{"formula": "InGa2As2Sb", "sg": "P3m1", "case": "(11-20) surface, 4.3 Å film", "xc": "DFT (PBE)", "ionization energy [eV]": 5.10}
{"formula": "Bi1 Sb1 Se1 Te2", "case": "neutral vacancy on the Te sublattice (site 4 of 4) in a sheet, 20 atoms/cell", "xc": "DFT (r2SCAN)", "remark": "doubtful", "ionization energy [eV]": 4.88}
{"formula": "PbBrI", "sg": "P3m1", "case": "sheet, 1 layer", "xc": "DFT (PBEsol)", "remark": "doubtful", "ionization energy [eV]": 6.36}
{"formula": "Mo1 S1 Se1", "case": "nanosheet", "xc": "DFT (r2SCAN)", "ionization energy [eV]": 5.79}
{"formula": "tetragonal Cs2 F1 I1", "sg": "P4/mbm", "case": "(100) surface, film 13.1 angstroms in thickness", "xc": "hybrid DFT (HSE06)", "ionization energy [eV]": 4.09}
{"formula": "rhombohedral ordered Cd0.5Zn0.5Se0.5Te0.5", "sg": "R3m", "case": "(11-20) surface, film 6.4 angstroms in thickness", "xc": "DFT (PBEsol)", "ionization energy [eV]": 5.43}
{"formula": "monoclinic ordered Mg0.25Zn0.75O", "sg": "Cm", "case": "(010) surface, film 8.1 angstroms in thickness", "xc": "DFT (PBEsol)", "ionization energy [eV]": 5.90}
{"formula": "rhombohedral ordered PbS0.2Se0.4Te0.4", "sg": "R3m", "case": "(11-20) surface, film 6.6 angstroms in thickness", "xc": "DFT (r2SCAN)", "ionization energy [eV]": 4.75}
{"formula": "diamond cubic silicon", "case": "(111) surface, 9.5 Å film with H-terminated surfaces", "xc": "DFT (r2SCAN)", "ionization energy [eV]": 4.99}
{"formula": "rhombohedral Ba1 Ni2 Sb2 Ti1", "sg": "R3m", "case": "(11-20) surface, film 4.3 angstroms in thickness", "xc": "DFT (PBEsol)", "ionization energy [eV]": 3.54}
{"formula": "orthorhombic Br1 Cs1 I5 Rb1 Si1", "sg": "Imm2", "case": "(010) surface, film 4.0 angstroms in thickness", "xc": "MS2", "ionization energy [eV]": 5.71}
{"formula": "BeO", "sg": "P42/mnm", "case": "(001) surface, 12.1 Å film", "xc": "PBE+D3", "ionization energy [eV]": 6.96}
{"formula": "orthorhombic ordered W0.5Mo0.5Se2", "sg": "Pmma", "case": "nanosheet, 1-layer slab", "xc": "PBE+D3(BJ)", "ionization energy [eV]": 5.18}
{"formula": "monoclinic ordered Sc0.5In0.5N", "sg": "C2/m", "case": "(100) surface, film 13.6 angstroms in thickness", "xc": "DFT-LDA", "ionization energy [eV]": 4.42}
{"formula": "monoclinic ordered Ge0.5Si0.5O2", "sg": "P2_1/c", "case": "(010) surface, film 10.9 angstroms in thickness", "xc": "r2SCAN+D3(BJ)-ATM", "ionization energy [eV]": 8.81}
{"formula": "tetragonal gold(I) iodide", "sg": "P4_2/ncm", "case": "nanosheet, thickness of 2 layers", "xc": "r2SCAN+rVV10", "ionization energy [eV]": 5.07}
{"formula": "orthorhombic magnesium metasilicate", "sg": "Pnma", "case": "(001) surface, film 9.7 angstroms in thickness", "xc": "HSE06@PBE", "ionization energy [eV]": 8.07}
{"formula": "Sn3PbO4", "case": "sheet", "xc": "r2SCAN+rVV10", "remark": "doubtful", "ionization energy [eV]": 5.78}
{"formula": "Ga5P4Sb", "sg": "Imm2", "case": "(100) surface, 8.0 Å film", "xc": "HSE06@PBE", "ionization energy [eV]": 5.55}
{"formula": "zinc-blende InSb", "sg": "F-43m", "case": "(110) surface, 11.4 Å film", "xc": "DFT-LDA", "ionization energy [eV]": 4.71, "experimental value": "ionisation energy = 4.77 eV (single crystal, (110) face, photoelectric threshold)"}
{"formula": "monoclinic ordered InTe0.5Se0.5", "sg": "Cm", "case": "nanosheet, 1-layer slab", "xc": "r2SCAN+D3(BJ)", "ionization energy [eV]": 5.89}
{"formula": "trigonal Si5 Sn1", "sg": "P3m1", "case": "(11-20) surface, 6.0 Å film with H-terminated surfaces", "xc": "HSE06@PBE", "ionization energy [eV]": 5.20}
{"formula": "Sn2GeSeTe2", "sg": "P21/m", "case": "(010) surface, 6.5 Å film", "xc": "HSE06@PBE", "ionization energy [eV]": 4.84}
{"formula": "claudetite (arsenic trioxide)", "case": "nanosheet, 1-layer slab", "xc": "PBE+D3(BJ)", "ionization energy [eV]": 6.06}
{"formula": "monoclinic Hf1 S1 Se1", "sg": "Cm", "case": "nanosheet, 1-layer slab", "xc": "r2SCAN+D3(BJ)", "ionization energy [eV]": 6.15}
{"formula": "P-gold(I) bromide", "case": "nanosheet, 1-layer slab", "xc": "r2SCAN+D3(BJ)", "ionization energy [eV]": 5.55}
{"formula": "hexagonal As1 Br1 Ca1 Cd1", "sg": "P-6m2", "case": "(11-20) surface, film 7.2 angstroms in thickness", "xc": "hybrid DFT (HSE06)", "ionization energy [eV]": 4.96}
{"formula": "GeBi2S2Te2", "sg": "R-3m", "case": "(10-11) surface, 10.6 Å film", "xc": "DFT (PBE)", "ionization energy [eV]": 4.68}
{"formula": "cubic gallium antimonide", "case": "(110) surface, film 4.4 angstroms in thickness", "xc": "DFT (PBE)", "ionization energy [eV]": 4.82, "experimental value": "ionisation energy = 4.91 eV ((110) face)"}
{"formula": "Bi2 In1 Sb1 Te6", "case": "nanosheet", "xc": "hybrid DFT (HSE06)", "remark": "doubtful", "ionization energy [eV]": 5.58}
{"formula": "monoclinic ordered In0.5Ga0.5S0.25Se0.75", "sg": "Cm", "case": "nanosheet, thickness of 2 layers", "xc": "HSE06@PBE", "remark": "doubtful", "ionization energy [eV]": 6.35}
{"formula": "rhombohedral ordered In0.5Ga0.5P0.5Sb0.5", "sg": "R3m", "case": "(11-20) surface, film 4.2 angstroms in thickness", "xc": "PBE+D3", "ionization energy [eV]": 5.12}